First-principles data

| crystal | space group | system | expt. | method | remark | result |
|---|---|---|---|---|---|---|
| vanadium oxydifluoride | P1 | - | - | LDA+U | - | largest spin moment on one atom 1.625 μB |
| Hf₃Mn₂Pd | P4/mmm | (110) facet, 9.0 Å thick layer | - | r²SCAN | doubtful: the cells may differ in a second way, such as a distortion that only some of them made, so their differences needn't come from the stated change | largest spin moment on one atom 3.482 μB |
| Cl₆MnNaTl₂ | I4/m | - | - | PBEsol | - | largest spin moment on one atom 3.518 μB |
| MnS₄Ti | P2/m | two-dimensional crystal, layer number N = 1 | - | HSE06 | - | largest spin moment on one atom 3.344 μB |
| Al₃In₄P₅Sb₂ | Cm | neutral point defect Va_Al (site 3 of 3), supercell of 42 atoms | - | HSE06 | - | largest spin moment on one atom 0.228 μB |
| Ag₂Cu₃F₈ | C2/m | - | - | PBEsol+U | - | largest spin moment on one atom 0.758 μB |
| Pt₃S₂Se₆V | - | two-dimensional crystal | - | PBEsol | - | largest spin moment on one atom 1.079 μB |
| Hf₂PtSe₆Te₂V | Pm | - | - | HSE06+D3(BJ) | - | largest spin moment on one atom 1.923 μB |
| CrLiSe₂ | P3̄m1 | (101̄0) facet, 9.5 Å thick layer | - | MS0 | - | largest spin moment on one atom 3.024 μB |
| CuF₁₂V₂ | P1̄ | two-dimensional crystal, 2-layer | - | rVV10 | - | largest spin moment on one atom 0.729 μB |
| CrPO5 | P4/n | - | - | r²SCAN+rVV10 | - | largest spin moment on one atom 0.880 μB |
| 4Hb-TaS2 | P63/mmc | V substituting for Ta (site 1 of 2), 1 in 12 | - | HISS | - | largest spin moment on one atom 2.267 μB |
| Al₃Fe₂Ir | P4/mmm | (110) facet, 4.1 Å thick layer | - | PBEsol+SOC | - | largest spin moment on one atom 2.161 μB; largest orbital moment on one atom, in size 0.063 μB |
| FeIO₆Rb | P312 | (112̄0) facet, 5.0 Å thick layer | - | r²SCAN | - | largest spin moment on one atom 2.802 μB |
| ZrMnRh2 | P4/mmm | neutral Mn vacancy, 32-atom cell | - | PBEsol | not the ground state; doubtful: the result may have an error that comes from the set-up or the analysis | largest spin moment on one atom 3.816 μB |
| EuRbS₂ | R3̄m | (112̄0) facet, 6.2 Å thick layer | - | PBEsol | doubtful: the result may have an error that comes from the set-up or the analysis | largest spin moment on one atom 6.464 μB |
| IrO₄Rb₄ | I4/m | (100) facet, 16.3 Å thick layer | - | r²SCAN+D3(BJ)-ATM | not the ground state | largest spin moment on one atom 1.360 μB |
| H3OBr | R3m | N substituting for O, 1 in 9 | - | HSE06+D3(BJ) | doubtful: differences from other cells or methods may come from unequal k-meshes, smearings or other settings | largest spin moment on one atom 0.301 μB |
| NbO₄V | I4₁/a | (001) facet, 12.6 Å thick layer | - | PBEsol+U | doubtful | largest spin moment on one atom 1.866 μB |
| BaCrCuS₃ | P2₁/m | - | - | r²SCAN+rVV10 | - | largest spin moment on one atom 2.914 μB |
| Br₆GeRbSb | P312 | neutral point defect Rbᵢ, supercell of 27 atoms | - | MS1 | doubtful: the cell's symmetry or starting geometry may have kept it from a lower structure | largest spin moment on one atom 0.306 μB |
| CoRhF6 | R-3 | - | - | r²SCAN+rVV10 | - | largest spin moment on one atom 2.995 μB |
| Bi₃O₇Ta | C222₁ | point defect Mo_Ta, 1-in-4 replacement | - | r²SCAN | doubtful: differences from other cells or methods may come from unequal k-meshes, smearings or other settings | largest spin moment on one atom 0.527 μB |
| CrCuO₃SSr₂ | P4/nmm | (100) facet, 5.8 Å thick layer | - | r²SCAN+rVV10 | - | largest spin moment on one atom 2.456 μB |
| CuGeO3 | P21/c | (010) surface, 13.5 Å film | - | r²SCAN | doubtful: two programs disagree under PBEsol | largest spin moment on one atom 0.689 μB |
| CoRh₂Ti₂Zr | I4mm | - | - | PBEsol | doubtful | largest spin moment on one atom 0.245 μB |
| HgZn3Se2Te2 | R3m | Fe substituting for Zn (site 2 of 3), 1 in 12 | - | r²SCAN | - | largest spin moment on one atom 3.392 μB |
| In3Al2P4Sb | Cm | neutral In vacancy (site 3 of 3), 30-atom cell | - | r²SCAN+rVV10 | - | largest spin moment on one atom 0.465 μB |
| Cu2MnSiS4 | I-42m | - | Cu2MnSiS4 (Pmn21): ordered moment = 4.1 μB (for Mn, give or take 0.1, at 2 K, by neutron diffraction, on a powder) | WC | - | largest spin moment on one atom 4.109 μB |
| MnC2O6 | R-3 | sheet, 4 layers | - | rVV10 | - | largest spin moment on one atom 2.567 μB |
| NbO₅Ta | Cc | point defect Re_Ta, 1-in-4 replacement | - | AK13 | doubtful: differences from other cells or methods may come from unequal k-meshes, smearings or other settings | largest spin moment on one atom 1.669 μB |
| F₅H₄K | I4₁/a | point defect Se_F (3-fold site), 1-in-20 replacement | - | PBEsol | doubtful: the result may have an error that comes from the set-up or the analysis | largest spin moment on one atom 0.146 μB |